First-principles data

Formula & Space group & System & Theory & Remark & Result & experiment \\
\hline
orthorhombic B2BaGa2O7 & #63 & - & PBEsol, at the ground state's structure & - & estimated energy separation from the Ce³⁺ 5d state to the conduction band minimum 0.21 eV & - \\
(110)-oriented orthorhombic cesium zirconate surface & #63 & - & r2SCAN & - & E_vac − E_VBM 3.28 eV & - \\
tetragonal GaNaTe2 & #140 & - & r2SCAN & - & cell volume per atom 29.1 Å^3/atom & - \\
tetragonal HfTe & #129 & - & r2SCAN & - & Wulff shape elongation 1; particle flatness (Wulff model) 7.06; percentage of total facet area from the dominant form in the equilibrium morphology 78 %; area-weighted mean surface energy from the Wulff construction 0.22 J/m2; 5 nm particle formation energy -0.702 eV atom⁻¹; sphericity of the Wulff shape 0.53 & - \\
monoclinic Cs2Cu3F10Ni & #12 & - & r²SCAN+U & - & cell volume per atom 15.7 Å^3/atom & - \\
tetragonal Ag2BGaS4 & #82 & - & r2SCAN & - & ρ_calc 4.69 g/cc; energy relative to competing phases 20 meV per atom; cohesive energy E_c 3.81 eV atom⁻¹ & - \\
trigonal SeTeTi & #156 & - & r²SCAN+D4 & - & shear modulus μ 20 GPa; tensile modulus 48 GPa & - \\
Ag3SeF2 & P21/c & - & HSE06 & - & calculated smallest valence-to-conduction band separation at the same k-point 1.41 eV; calculated E_g (with SOC) 1.03 eV & - \\
orthorhombic GaHo3S6 & #36 & - & r²SCAN+rVV10 & - & bulk modulus 75 GPa & - \\
(210)-oriented cubic Ga2NTa3 surface & #213 & - & r2SCAN & - & E_vac − E_F 4.11 eV & - \\
ZrMoN2 & P63/mmc & neutral N vacancy, N-rich & r2SCAN & - & defect formation energy 1.14 eV & - \\
cubic BaCaMoO6Sr & #216 & - & r2SCAN & - & cell volume per atom 14.4 Å^3/atom & - \\
(20-1)-oriented monoclinic AlAsGa2Te3 surface & #8 & - & r²SCAN+rVV10 & may be polar & surface energy 0.58 J/m2 & - \\
monoclinic Ag2BeS3SeSn & #8 & - & HSE06 & - & calculated smallest valence-to-conduction band separation at the same k-point 1.22 eV & - \\
monoclinic Li3Ni2O6Sb & #12 & - & r²SCAN+U & - & cell volume per atom 9.4 Å^3/atom & volume = 9.40 Å³/atom (298 K, diffraction) \\
Sc2O2S & P63/mmc & - & r2SCAN & - & ρ_calc 3.78 g/cc; energy relative to competing phases -34 meV per atom; cohesive energy E_c 6.68 eV atom⁻¹ & - \\
rhombohedral IrNi3Sc2 & #166 & - & r2SCAN & - & ρ_calc 8.95 g/cc; energy relative to competing phases 14 meV per atom; cohesive energy E_c 5.48 eV atom⁻¹; total density of states (TDOS) at E_F 0.96 per eV per atom & - \\
(100)-oriented monoclinic barium thiocyanate surface & #15 & - & band alignment in G0W0 (on r²SCAN's bands) & about 0.4 eV less on a face of like energy & G0W0 ionization potential of the most stable surface 8.33 eV; EA (G0W0, most stable surface) 1.75 eV & - \\
BaZnOTe & Cmcm & - & r2SCAN & - & formation enthalpy -1.79 eV atom⁻¹ & - \\
(310)-oriented orthorhombic Bi2O5Ti surface & #36 & - & r²SCAN+rVV10 & - & E_vac − E_VBM 7.00 eV & - \\
trigonal AlGeTe3 & #162 & - & HSE06 with spin-orbit coupling where it matters, at 300 K & - & HSE06 hole DOS mass 0.74 m0 & - \\
tetragonal Be2P4SiSn & #82 & - & DD-r²SCANH with spin-orbit coupling & - & offset of the lowest direct gap above the band gap computed with DD-r²SCANH 0.35 eV & - \\
(111)-oriented triclinic Cd3Hg8MnTe12 surface & #1 & - & r²SCAN+rVV10 & - & surface energy 0.37 J/m2 & - \\
orthorhombic Na2PtSb2 & #65 & - & r²SCAN+rVV10 & - & calculated band gap 0.00 eV & - \\